Calculated properties

formula  symmetry  case  theory  remark  result  measured
NaLuS2  R-3m  -  LAK  -  volume per atom 21.8 Å^3/atom  volume = 21.49 Å³/atom (293 K, diffraction)
K₃SmAs₂S₈  C2/c  on the r2SCAN+rVV10 structure  r2SCAN+rVV10 with independent particles and HSE06's gap, where absorption reaches 1 per μm  by direct transitions alone, 0.43 eV above the indirect gap; 4f levels left out  calculated optical bandgap 3.19 eV  band gap = 2.2 eV (UV/vis/NIR spectroscopy)
Ni2Mo3O8  P63mc  -  RPBE  -  Ni spin magnetic moment ms 1.51 μ_B  ordered moment = 1.47 μB (hexagonal, polar honeycomb M2Mo3O8 type, single crystal, for Ni, 2 K, single-crystal neutron diffraction)
B1 TiC  -  -  RPBE  -  volume per atom 10.4 Å^3/atom  volume = 10.13 Å³/atom (diffraction)
fluorite-type HgF₂  -  -  vdW-DF3-opt2  -  E_f -1.49 eV atom⁻¹  formation enthalpy = -405 kJ/mol, or -1.4 eV/atom (298 K)
Cs₂Hg₃S₄  Ibam  -  GGA-PBE  -  cell parameter a 6.448 Å; lattice parameter b 11.980 Å; cell length c 14.652 Å  a = 6.278, b = 11.601, c = 14.431 Å (293 K, diffraction, on the paper's own axes)
InF₃  R3̄c  -  BLYP  -  cell parameter a 5.731 Å; cell length c 14.631 Å  a = 5.419, c = 14.43 Å (VF3 type)
lacunar spinel GaNb₄S₈  -  -  vdW-DF2  -  E_f -1.10 eV atom⁻¹  -
SrHI₃O₉  P2₁/c  on the r2SCAN structure  TASK  -  calculated minimum direct energy gap 4.24 eV  -
Heusler Rh2MnGe  Fm-3m  -  HSE06+D3  -  Rh spin magnetic moment ms 0.51 μ_B; Mn spin magnetic moment ms 4.05 μ_B  -
CaAl2Si2O7(OH)2·H2O  Cmcm  -  rVV10  -  cell parameter a 5.884 Å; lattice parameter b 8.899 Å; cell length c 13.263 Å  a = 5.852, b = 8.797, c = 13.126 Å (296 K, diffraction, on the paper's own axes)
cubic Y₂O₃  -  -  GGA-PBEsol  -  E_f -3.66 eV atom⁻¹  formation enthalpy = -1908.5 kJ/mol
ScAg₂  I4/mmm  -  rVV10  -  E_f -0.31 eV atom⁻¹  -
mixed-valence perovskite CsAuCl₃  -  -  GGA-PBE  -  cell parameter a 7.632 Å; cell length c 11.304 Å  a = 7.495, c = 10.88 Å (tetragonal distorted perovskite, powder X-ray diffraction)
rock salt YbTe  -  -  revTPSS  -  G_iso 31.0 GPa; polycrystalline Young's modulus E 75.4 GPa; Poisson's ratio (polycrystalline average) 0.214; C11 122 GPa; C12 4.7 GPa; C13 4.7 GPa  -
Ba₂YInTe₅  Cmc2₁  on the r2SCAN+rVV10 structure  PBE0  -  calculated energy gap 2.02 eV  band gap = 1.36 eV (powder, diffuse reflectance)